Simulation summary

Crystal & Symmetry & System & Theory & Remark & Result & experimental value \\
\hline
rhombohedral GaAl$_{3}$As$_{3}$P & R3m & - & PET-MAD-S 1.6+D3(BJ) (machine-learned potential) & - & bulk modulus 72 GPa & - \\
tetragonal PbSi & I-4m2 & - & PET-MAD-S 1.6 (machine-learned potential) & - & volume 24.5 Å³ per atom & - \\
monoclinic MoRuSe$_{2}$Te$_{2}$ & P2/m & - & PET-OMat-S (machine-learned potential) & - & bulk modulus 94 GPa & - \\
tetragonal ScGaAl$_{2}$N$_{4}$ & P4mm & [100] axis strained uniaxially by -3% & GW (G0W0 from PBE) & - & calculated smallest direct gap 1.713 eV & - \\
rhombohedral GeAs$_{2}$S$_{2}$Te$_{2}$ & R3m & - & PET-OMat-S (machine-learned potential) & doubtful: it includes the strain energy of another functional's geometry & energy of formation 0.11 eV per atom & - \\
cubic CaRuO$_{3}$ & - & constrained to the SrRuO$_{3}$ lattice & DFT (PBEsol) & - & mean distance to the nearest neighbour 2.116 Å; mean distance from the Ca site to its 12 nearest neighbours 2.764 Å & - \\
MoWSe$_{4}$ & - & sheet & DFT (LDA) & - & electron affinity 3.90 eV & - \\
wurtzite MgO & P6$_{3}$mc & - & GW (G0W0 from PBE) & - & calculated band gap 5.71 eV & MgO (Fm-3m): band gap = 8.0 eV (probably optical gap) \\
trigonal InGaPAs & P3m1 & ε = -3% along [0001], all other strain components zero & GW (G0W0 from PBE) & - & calculated band gap 0.67 eV & - \\
rhombohedral CdB$_{2}$ZrO$_{6}$ & R-3 & -1% equibiaxial strain in (0001) & DFT (PBEsol) & - & hole mass (harmonic mean over directions) 1.148 m_e; energy relative to the unstrained cell 1.815 meV/atom; mean in-plane stress, positive in tension -2.600 GPa & - \\
monoclinic Zr$_{3}$Si$_{3}$N$_{8}$ & Pm & - & DFT (PBE) & doubtful & hole mass (harmonic mean over directions) 1.517 m_e & - \\
Ni3Fe & Fm-3m & - & EAM (force field) & - & volume 10.8 Å³ per atom & Ni3Fe (Pm-3m): volume = 11.14 Å³/atom (diffraction) \\